Crystal & Symmetry & Theory & Volume [Å³/atom] & experiment \\
\hline
HgSbAs & R3m & r²SCAN+rVV10 & 28.7 & - \\
ordered SiSe$_{0.5}$S$_{1.5}$ & No. 137 & r²SCAN+rVV10 & 23.2 & - \\
Th7Ni3 & P63mc & r²SCAN & 25.9 & volume 26.23 Å³/atom (diffraction) \\
Ir$_2$SiTe$_3$ & No. 4 & r²SCAN+rVV10 & 20.7 & - \\
Co$_5$Si$_3$ & No. 193 & r²SCAN & 10.9 & - \\
Y$_2$ScPtC & No. 63 & r²SCAN & 20.2 & - \\
Y$_7$Cu$_{16}$TaO$_{32}$ & No. 1 & r²SCAN+U & 11.0 & - \\
WGe$_2$ & No. 62 & r²SCAN & 15.7 & - \\
TaReO6 & Cmme & r²SCAN & 20.9 & - \\
LuHfTaO$_6$ & No. 7 & HSE06 & 11.9 & - \\
pyrite-type ZnSe2 & Pa-3 & r²SCAN+rVV10 & 20.6 & - \\
KBaTa$_2$Si$_6$O$_{18}$ & No. 149 & r²SCAN & 14.0 & - \\
K$_2$BaCuGaSi$_3$ & No. 31 & r²SCANh & 28.4 & - \\
BaNb2O6 & P-31m & r²SCAN & 15.6 & BaNb2O6 (P21/c): volume 13.86 Å³/atom (diffraction) \\
TiV2Tc2Co & Cmmm & r²SCAN & 13.5 & - \\
ordered Hg$_{0.5}$Cd$_{0.5}$In$_3$Ge$_3$SbO$_{14}$ & No. 1 & r²SCAN & 11.0 & - \\